PET-OMat-S (machine-learned potential) run on KLaTi2O6 (I-42m), +1.6% biaxial strain in the (001) plane, other dimensions held finished: E_strain = 7.259 meV per atom, mean in-plane normal stress in the tension-positive convention = 5.746 GPa
DFT-PBEsol run on CoPt2Ni3 (#8), ε_biax = +1.6% in the (100) plane finished: net magnetization = 0.7 μB/atom
DFT (LDA) run on TiNbSe4 (R-3m) finished: DOS within ~0.2 eV of EF = 0.779 states/eV per atom
DFT-PBE run on Ti3Mo3Al2C4 (#156) finished: heat of formation = -0.5 eV/atom
MACE-MPA-0 (machine-learned potential) run on Sr2HfZrO6 (Pmm2) finished: average volume per atom = 15 A^3/atom
DFT-PBE run on In3GaSbAs3 (#160), (0001) in-plane biaxial strain of +1%, no out-of-plane cell relaxation finished: ⟨dNN⟩ = 2.646 Å, shortest As–neighbor distance in the first coordination shell = 2.501 Å, maximum first-shell As–neighbour separation r_max = 2.705 Å
HSEsol run on BaSrO2 (#166), (0001) in-plane biaxial strain of -4.5%, no out-of-plane cell relaxation finished: calculated energy band gap = 3.7 eV
PET-OMAD-S+D3(BJ) (machine-learned potential) run on chalcopyrite BeSnAs2 (I-42d), +1% uniaxial strain along [110], other dimensions held (remark: without LO-TO splitting) finished: ω_max(Γ) = 551 1/cm
DFT-PBE run on stannite-type Cu2HgSiTe4, uniaxial [110] strain of +0.75% finished: average volume per atom = 29 A^3/atom
DFT-PBE run on Nb2O5 (#59), (001) in-plane biaxial strain of +2.4%, no out-of-plane cell relaxation finished: ⟨dNN⟩ = 1.884 Å, shortest O–neighbor distance in the first coordination shell = 1.787 Å, maximum first-shell O–neighbour separation r_max = 2.275 Å
PET-OMAD-S (machine-learned potential) run on PdPtGe (#6), ε_biax = +1.6% in the (010) plane finished: E_strain = 1.943 meV per atom, mean in-plane normal stress in the tension-positive convention = 1.431 GPa
rSCAN run on SiGe (Ama2) finished: average volume per atom = 21 A^3/atom
DFT-PBEsol run on CaVCrO4 (#74) finished: largest single-site spin moment (m_max) = 2.691 μ_B
DFT-r2SCAN run on SiNb2N3 (P-3m1) (remark: doubtful: the k-mesh, or the interpolation on it, may be too coarse) finished: DOS within ~0.2 eV of EF = 0.399 states/eV per atom
MACE-MPA-0 (machine-learned potential) run on RhIrO4 (Pmn21), +0.75% uniaxial strain along [100] finished: average volume per atom = 11 A^3/atom
DFT-r2SCAN run on Ti3TaSi8 (#8) finished: average volume per atom = 14 A^3/atom
DFT-PBEsol run on PtPd2NiSi4 (#6), at 6 GPa finished: unit cell dimension a = 5.401 Å, lattice parameter b = 3.435 Å, lattice parameter c = 5.846 Å, theoretical density = 8.866 g/cm³, ⟨dNN⟩ = 2.355 Å, shortest Pd–neighbor distance in the first coordination shell = 2.385 Å
DFT-PBE run on YSc2Al2As5 (R3m) finished: average volume per atom = 21 A^3/atom
mBJ run on InHF2 (#123) finished: hole effective mass (harmonic mean over directions) = 0.845 m_0
PET-OMat-S (machine-learned potential) run on HfZrTiN3 (#156), ε_biax = -0.75% in the (0001) plane finished: average volume per atom = 11 A^3/atom
LAK run on LiCu (#221), in the LiAu lattice finished: DOS within ~0.2 eV of EF = 0.300 states/eV per atom, mean Fermi velocity ⟨vF⟩ = 8.738 10⁵ m/s
bond-order (force field) run on cubic CdSe (#216), ε_biax = -1% in the (001) plane (remark: without LO-TO splitting) finished: ω_max(Γ) = 231 1/cm [lab value: unstrained CdSe (zincblende, F-43m): zone-centre TO phonon = 169 cm⁻¹ (300 K)]
DFT-PBE run on Al8P3As5 (Cm), Cm order with 33% unlike pairs finished: calculated minimum direct band gap = 1.460 eV
DFT-PBEsol run on BiMnO3 (#161) finished: net magnetization = 0.8 μB/atom [lab value: BiMnO3 (monoclinic distorted perovskite, C2/c): saturation moment per atom = 0.72 μB (ceramic, 5 K, magnetometry)]